Calculated properties

r²SCAN+rVV10 predicts that InAlS$_3$ [P2$_1$/m] has a V/N of 21.9 Å³/atom. DFT (r2SCAN) gives rock-salt calcium oxide a V/N of 13.8 Å³/atom. In the lab, it shows a volume of 13.94 Å³/atom (298 K, diffraction). DFT (r2SCAN) predicts that Sc2SiS [Cmcm] has a V/N of 17.9 Å³/atom. DFT (r2SCAN) gives luzonite-type Ga$_{0.75}$Al$_{0.25}$As a V/N of 22.8 Å³/atom. r²SCAN+rVV10 predicts that a chemically disordered alloy of In$_{0.873}$Sb$_{0.127}$P [F$\bar{4}$3m] has a V/N of 25.7 Å³/atom. DFT (r2SCAN) predicts that a chemically disordered alloy of (Ga$_{0.75}$Sb$_{0.25}$)$_2$O$_3$ [C2/m] (remark: The cell didn't keep the structure that is given, since its atoms moved up to 1.4 Å from their sites, so its values are those of a distorted form) has a V/N of 11.9 Å³/atom. r²SCAN+rVV10 predicts that a random alloy of GeSe1.25S0.75 [Fdd2] has a V/N of 27.7 Å³/atom. DFT (r2SCAN) gives CrNiAs [P-62m] a V/N of 13.5 Å³/atom. Experiment gives it a volume of 13.09 Å³/atom (diffraction). DFT (r2SCAN) gives a chemically disordered alloy of La$_{0.25}$Y$_{0.75}$NbO$_4$ [C2/c] a V/N of 12.7 Å³/atom. r²SCAN+rVV10 gives a random alloy of Hg0.933Ru0.067S [F-43m] a V/N of 25.1 Å³/atom. r²SCAN+rVV10 predicts that a random alloy of Sn0.743Ba0.257Te [Fm-3m] has a V/N of 35.1 Å³/atom. r²SCAN+rVV10 predicts that Ca$_2$RhB [R3m] has a V/N of 22.4 Å³/atom. r²SCAN+U gives a random alloy of SrV0.5Ru0.5O3 [Pm-3m] a V/N of 11.8 Å³/atom. DFT (r2SCAN) gives a chemically disordered alloy of SrON [I4/mmm] a V/N of 15.0 Å³/atom. r²SCAN+U predicts that quadruple perovskite BiMn$_7$O$_{12}$ [Cm] has a V/N of 10.5 Å³/atom. r²SCAN+rVV10 predicts that AgBi$_6$S$_9$ [C2/m] has a V/N of 25.1 Å³/atom. As measured, it has a volume of 25.48 Å³/atom (diffraction).